Simulation summary

orthorhombic Sn₂CSi₅ (space group No. 35), at 2 GPa
functional: PET-OMat-S (machine-learned potential)
volume: 20 Å³/atom

tetragonal ZnMnTe₂ (space group No. 115)
functional: MACE-MPA-0 (machine-learned potential)
volume: 31 Å³/atom

VWC (space group Pmn21), +1.6% uniaxial strain along [100]
functional: PBE
volume: 12 Å³/atom

Fe3CoNi2 (space group P4/mmm)
functional: SevenNet-0 (machine-learned potential)
volume: 11 Å³/atom

trigonal AlInSb₂ (space group No. 156)
functional: PBEsol
volume: 32 Å³/atom

monoclinic V₂Ti₂CN (space group No. 12), -0.5% biaxial strain in the (001) plane
functional: r2SCAN
volume: 12 Å³/atom

4H-germanium (space group No. 194), +3% biaxial strain in the (0001) plane
functional: CHGNet 0.3.0 (machine-learned potential)
volume: 24 Å³/atom
measured: unstrained Ge (Fd-3m): volume 22.63 Å³/atom (diffraction)

tetragonal NiCoLi₂O₄ (space group No. 119)
functional: MACE-MPA-0 (machine-learned potential)
volume: 9 Å³/atom